Computed values

Ta3MoCo2B4 (Pmm2) by r2SCAN → volume 10.7 Å³ per atom
Ta5N8F (C2/m) by r2SCAN → volume 13.2 Å³ per atom
Cu2Ti2Sc2O (I4/mmm) by r2SCAN → volume 15.4 Å³ per atom
WTa3C3 (R3m) by r2SCAN → volume 12.0 Å³ per atom
ZnRu (Pm-3m) by r2SCAN → volume 13.5 Å³ per atom
ZrSi3 (Cmcm) by r2SCAN → volume 16.6 Å³ per atom
La2O2Br (I4/mmm) by r²SCAN+rVV10 → volume 21.6 Å³ per atom
Be2RuNi2Tm (Cmmm) by r2SCAN → volume 12.5 Å³ per atom
Zr2GaInTe2 (P-4m2) by r2SCAN → volume 23.1 Å³ per atom
SrTl2O4 (Pnma) by r2SCAN → volume 14.5 Å³ per atom [expt.: volume = 14.30 Å³/atom (diffraction)]
TiHfBa2O6 (Fm-3m) by r2SCAN → volume 13.6 Å³ per atom
Bi2Ca2O7 (Fd-3m) by r2SCAN → volume 14.2 Å³ per atom
Ti4La3O12 (R-3c) by r2SCAN → volume 12.4 Å³ per atom
Ti7Ga2O6 (C2/m) by r2SCAN → volume 11.8 Å³ per atom
Zn5O4 (P-4m2) by r2SCAN → volume 13.1 Å³ per atom
Mg2Ru2Si (C2/c) by r2SCAN → volume 16.7 Å³ per atom